Computed values

With PET-OMat-S (machine-learned potential), we obtain for Fe6AlSnC2 [I4/mmm] a V/N of 10.8 Å³ per atom.
Experimentally, unstrained IrSi (Pnma) has a volume of 13.99 Å³/atom (diffraction). Calculations on IrSi (iridium monosilicide) [P21/c] ((001) plane strained biaxially by +1.2%) with r²SCAN yield a V/N of 13.9 Å³ per atom.
Calculations on Ca2WSeO8 [P2/c] (+1.5% uniaxial strain along [100]) with PET-OMAD-S+D3(BJ) (machine-learned potential) yield a V/N of 12.3 Å³ per atom.
With PET-OMat-S (machine-learned potential), we obtain for Sc4FeAl3 [P4/mmm] (+1.6% biaxial strain in the (001) plane) a V/N of 18.5 Å³ per atom.
With HSE, we obtain for RbKSrCr2O8 [R3m] a V/N of 15.8 Å³ per atom.
Calculations on RbTlF2 [Amm2] with PET-MAD-S 1.6 (machine-learned potential) yield a V/N of 22.8 Å³ per atom.
With GGA-PBEsol, we obtain for PbSi7C2 [Imm2] a V/N of 15.6 Å³ per atom.
With MACE-MPA-0+D3(BJ) (machine-learned potential), we obtain for SiCl4 (tetrachlorosilane) [I-43m] (under 0.5 GPa pressure) a V/N of 32.7 Å³ per atom.